Compound  Space group  Theory  Remark  Result  measured
Sr7Fe2O11  I4/mmm  r²SCAN  the magnetic order is undecided  maximum on-site magnetic moment 3.13 μ_B; saturation magnetic polarisation J_s 0.32 T; modulus of the electron spin polarization P(E_F) 38 %; magnetic energy difference ΔE = E_other − E_FM (lowest-energy other order) 0.0 meV per magnetic atom  -
CsP2  R-3m  r²SCAN  -  maximum on-site magnetic moment 0.06 μ_B; saturation magnetic polarisation J_s 0.04 T; modulus of the electron spin polarization P(E_F) 91 %; magnetic energy difference ΔE = E_other − E_FM (lowest-energy other order) 6 meV per magnetic atom  -
OsMoBr6  Pmm2  r²SCAN+U+rVV10  -  maximum on-site magnetic moment 2.18 μ_B; saturation magnetic polarisation J_s 0.00 T  -
BeMnTiO4  Imma  r²SCAN+U  -  maximum on-site magnetic moment 4.10 μ_B; saturation magnetic polarisation J_s 0.00 T; magnetic energy difference ΔE = E_other − E_FM (lowest-energy other order) -70 meV per magnetic atom  -
Co2FeAl  Fm-3m  r²SCAN  -  maximum on-site magnetic moment 2.93 μ_B; saturation magnetic polarisation J_s 1.29 T; modulus of the electron spin polarization P(E_F) 64 %  saturation magnetisation 1.23 T (bulk); CoFe0.5Al0.5 (Pm-3m): ordered moment 2.68 μB (film, 10 nm, for Fe, 300 K, XMCD sum rules)
CsLi2FeF6  Immm  r²SCAN+U  -  maximum on-site magnetic moment 4.11 μ_B; saturation magnetic polarisation J_s 0.00 T; magnetic energy difference ΔE = E_other − E_FM (lowest-energy other order) -2 meV per magnetic atom  -
copper diselenite  C2/c  GGA-PBE  -  maximum on-site magnetic moment 0.52 μ_B; saturation magnetic polarisation J_s 0.00 T; magnetic energy difference ΔE = E_other − E_FM (lowest-energy other order) -57 meV per magnetic atom  ordered moment 0.52 μB (monoclinic, single crystal, for Cu, 6 K, single-crystal neutron diffraction)
Fe3Co2Ga  P4mm  r²SCAN  -  maximum on-site magnetic moment 2.97 μ_B; saturation magnetic polarisation J_s 1.84 T; modulus of the electron spin polarization P(E_F) 27 %; magnetic energy difference ΔE = E_other − E_FM (lowest-energy other order) 61 meV per magnetic atom  -
Ba3CrSn2O9  C2/m  r²SCAN+U  -  maximum on-site magnetic moment 1.74 μ_B; saturation magnetic polarisation J_s 0.00 T; magnetic energy difference ΔE = E_other − E_FM (lowest-energy other order) -1 meV per magnetic atom  -
Th2MnAs2O2  P-4m2  r²SCAN  -  maximum on-site magnetic moment 4.01 μ_B; saturation magnetic polarisation J_s 0.00 T; magnetic energy difference ΔE = E_other − E_FM (lowest-energy other order) -144 meV per magnetic atom  -
U2Ni12P7  P-6  r²SCAN  the magnetic order is undecided  maximum on-site magnetic moment 2.07 μ_B; saturation magnetic polarisation J_s 0.01 T; modulus of the electron spin polarization P(E_F) 9 %; magnetic energy difference ΔE = E_other − E_FM (lowest-energy other order) -9 meV per magnetic atom  -
Fe8N  I4/mmm  r²SCAN  -  maximum on-site magnetic moment 3.02 μ_B; saturation magnetic polarisation J_s 2.43 T; modulus of the electron spin polarization P(E_F) 39 %  ordered moment 2.8 μB (α'', powder, for Fe, 298 K, average over Fe sites, approximate, neutron diffraction), saturation magnetisation 2.3 T (α'', bulk material)
FeWF6  P-1  r²SCAN+U  -  maximum on-site magnetic moment 3.45 μ_B; saturation magnetic polarisation J_s 0.21 T; magnetic energy difference ΔE = E_other − E_FM (lowest-energy other order) -25 meV per magnetic atom  -
Mn2Ga3  P4/m  r²SCAN  -  maximum on-site magnetic moment 3.42 μ_B; saturation magnetic polarisation J_s 0.00 T; modulus of the electron spin polarization P(E_F) 0.0 %; magnetic energy difference ΔE = E_other − E_FM (lowest-energy other order) -84 meV per magnetic atom  -
GdPtBe  Pnma  r²SCAN  the magnetic order is undecided  maximum on-site magnetic moment 7.11 μ_B; saturation magnetic polarisation J_s 1.63 T; modulus of the electron spin polarization P(E_F) 19 %; magnetic energy difference ΔE = E_other − E_FM (lowest-energy other order) 1 meV per magnetic atom  -
Fe4CoB2P  I4/mcm  r²SCAN  -  maximum on-site magnetic moment 2.12 μ_B; saturation magnetic polarisation J_s 1.44 T; modulus of the electron spin polarization P(E_F) 54 %; magnetic energy difference ΔE = E_other − E_FM (lowest-energy other order) 6 meV per magnetic atom  Fe4CoB2P (alloy, tetragonal Cr5B3 type, I4/mcm): saturation moment per atom 0.8387 μB (5 K, SQUID magnetometry)
Ca3MnN3  Cmcm  r²SCAN  -  maximum on-site magnetic moment 1.56 μ_B; saturation magnetic polarisation J_s 0.00 T; magnetic energy difference ΔE = E_other − E_FM (lowest-energy other order) -33 meV per magnetic atom  -
LiAlV4O6  P2/m  r²SCAN+U  -  maximum on-site magnetic moment 2.16 μ_B; saturation magnetic polarisation J_s 0.00 T; magnetic energy difference ΔE = E_other − E_FM (lowest-energy other order) -342.2 meV per magnetic atom  -
UTiO4  C2/c  r²SCAN  -  maximum on-site magnetic moment 1.65 μ_B; saturation magnetic polarisation J_s 0.32 T; magnetic energy difference ΔE = E_other − E_FM (lowest-energy other order) 1 meV per magnetic atom  -
FeIrO4  Cmmm  r²SCAN  -  maximum on-site magnetic moment 3.72 μ_B; saturation magnetic polarisation J_s 0.58 T; modulus of the electron spin polarization P(E_F) 29 %; magnetic energy difference ΔE = E_other − E_FM (lowest-energy other order) 5.2 meV per magnetic atom  -
KY2Ti2O5S2  P4/mmm  r²SCAN  the magnetic order is undecided  maximum on-site magnetic moment 0.35 μ_B; saturation magnetic polarisation J_s 0.06 T; modulus of the electron spin polarization P(E_F) 100 %; magnetic energy difference ΔE = E_other − E_FM (lowest-energy other order) 0.0 meV per magnetic atom  -
Fe2CrCl6  Pnnm  r²SCAN+U  -  maximum on-site magnetic moment 3.58 μ_B; saturation magnetic polarisation J_s 0.00 T; magnetic energy difference ΔE = E_other − E_FM (lowest-energy other order) -31 meV per magnetic atom  -
LiMn3N  Pm-3m  r²SCAN  -  maximum on-site magnetic moment 3.24 μ_B; saturation magnetic polarisation J_s 0.00 T; modulus of the electron spin polarization P(E_F) 0.0 %; magnetic energy difference ΔE = E_other − E_FM (lowest-energy other order) -38 meV per magnetic atom  -
tavorite-type basic ferric sulfate  -  GGA-PBEsol  -  maximum on-site magnetic moment 3.67 μ_B; saturation magnetic polarisation J_s 0.00 T; magnetic energy difference ΔE = E_other − E_FM (lowest-energy other order) -182 meV per magnetic atom  Fe(SO4)(OH) (Pnma): ordered moment 4.55 μB (for Fe, 4.2 K, neutron powder diffraction)
Fe5F14  Cmmm  r²SCAN+U  -  maximum on-site magnetic moment 4.08 μ_B  -
AgCaF4  I4/mcm  r²SCAN  -  maximum on-site magnetic moment 0.58 μ_B; saturation magnetic polarisation J_s 0.00 T; magnetic energy difference ΔE = E_other − E_FM (lowest-energy other order) -4 meV per magnetic atom  -
MnFeSiO4  Cmc21  HSE  -  maximum on-site magnetic moment 4.21 μ_B; saturation magnetic polarisation J_s 0.00 T; magnetic energy difference ΔE = E_other − E_FM (lowest-energy other order) -15 meV per magnetic atom  -
Cs4SrMnSe4  I222  GGA-PBE  -  maximum on-site magnetic moment 4.16 μ_B; saturation magnetic polarisation J_s 0.00 T; magnetic energy difference ΔE = E_other − E_FM (lowest-energy other order) -2 meV per magnetic atom  -
TiFe2Co  F-43m  r²SCAN  -  maximum on-site magnetic moment 2.91 μ_B; saturation magnetic polarisation J_s 1.20 T; modulus of the electron spin polarization P(E_F) 22 %; magnetic energy difference ΔE = E_other − E_FM (lowest-energy other order) 145 meV per magnetic atom  -
Ca2MnAlO5  Ima2  r²SCAN+U  -  maximum on-site magnetic moment 3.37 μ_B; saturation magnetic polarisation J_s 0.43 T; modulus of the electron spin polarization P(E_F) 100 %; magnetic energy difference ΔE = E_other − E_FM (lowest-energy other order) 5 meV per magnetic atom  -
La2Fe2Co12Pt3  R3m  r²SCAN  -  maximum on-site magnetic moment 3.01 μ_B; saturation magnetic polarisation J_s 1.16 T; modulus of the electron spin polarization P(E_F) 66 %; magnetic energy difference ΔE = E_other − E_FM (lowest-energy other order) 74 meV per magnetic atom  -
O3-sodium chromite  R-3m  r²SCAN+U  -  maximum on-site magnetic moment 2.45 μ_B; saturation magnetic polarisation J_s 0.00 T; magnetic energy difference ΔE = E_other − E_FM (lowest-energy other order) -19 meV per magnetic atom  -